{"formula": "Sn2Si3CGe4", "sg": "R3m", "xc": "PET-OMAD-S (machine-learned potential)", "V/N [Å3/atom]": 21.4}
{"formula": "Ga7PAs6", "sg": "R3m", "case": "biaxially strained by -2.4% in the (0001) plane", "xc": "PBE", "V/N [Å3/atom]": 22.4}
{"formula": "calcite-type ZnCO3", "lab value": "volume 9.39 Å³/atom (diffraction)", "xc": "PBE", "V/N [Å3/atom]": 9.8}
{"formula": "Sc3Y2N5", "sg": "I4/mmm", "xc": "PBEsol", "V/N [Å3/atom]": 12.5}
{"formula": "CaHf2O5", "sg": "Cmcm", "case": "biaxially strained by -1.5% in the (001) plane", "xc": "LDA", "V/N [Å3/atom]": 13.7}
{"formula": "BiSbTe2", "sg": "P3m1", "xc": "LDA", "V/N [Å3/atom]": 32.8}
{"formula": "Na2TaNbO6", "sg": "P4/m", "xc": "PBEsol", "V/N [Å3/atom]": 11.9}
{"formula": "rock-salt ZrN", "sg": "Fm-3m", "case": "+2% uniaxial strain along [110]", "lab value": "unstrained ZrN (Fm-3m): volume 11.99 Å³/atom (diffraction)", "xc": "PW91", "V/N [Å3/atom]": 12.3}